Measurements on unstrained S (P21/c) find a volume of 24.41 Å³/atom (diffraction). Calculations on S (P2₁/c, monoclinic) (+2% biaxial strain in the (010) plane) with PET-OMAD-S+D3(BJ) (machine-learned potential) (remark: doubtful: it relaxed to a cell whose proportions differ from the given one's by over 8%) yield a V/N of 21 Å^3/atom.
In experiments on PbF2 (Pnma), the volume is 16.01 Å³/atom (diffraction). With WC, we obtain for alpha-PbF₂ a V/N of 16 Å^3/atom.
With DFT (PBEsol), we obtain for In₂GaN₃ (Imm2, orthorhombic) a V/N of 14 Å^3/atom.
Calculations on CuAs₃O₈ (C2/m, monoclinic) with MACE-MPA-0 (machine-learned potential) yield a V/N of 14 Å^3/atom.
With Stillinger-Weber (force field), we obtain for ordered Cd₀.₅Hg₀.₅S₀.₂₅Se₀.₅Te₀.₂₅ (Amm2, orthorhombic) a V/N of 28 Å^3/atom.
Calculations on Sn3Ge (I-42d) with MACE-MPA-0 (machine-learned potential) yield a V/N of 26 Å^3/atom.
Calculations on Al₆Co₆Ti (Immm, orthorhombic) (-1% biaxial strain in the (001) plane) with EAM (force field) (remark: doubtful: it relaxed to a cell whose proportions differ from the given one's by over 8%) yield a V/N of 14 Å^3/atom.
Calculations on Ni₅Co (P4/mmm, tetragonal) (+0.5% biaxial strain in the (001) plane) with DFT (PBEsol) yield a V/N of 10 Å^3/atom.
Calculations on SnSrCs₂GeTe₄ (Cm, monoclinic) with DFT (r2SCAN) yield a V/N of 40 Å^3/atom.
When GaAu2Mg (P63/mmc) is measured, the volume is 17.91 Å³/atom (297 K, diffraction). Calculations on GaAu₂Mg (Fm3̄m, cubic) with hybrid DFT (HSE06) yield a V/N of 17 Å^3/atom.
With DFT (PBEsol), we obtain for Ge7Si6C3 (R3m) (at 3 GPa) a V/N of 17 Å^3/atom.
Calculations on SnCoTa (P6̄2m, hexagonal) with PET-OMat-S (machine-learned potential) yield a V/N of 16 Å^3/atom.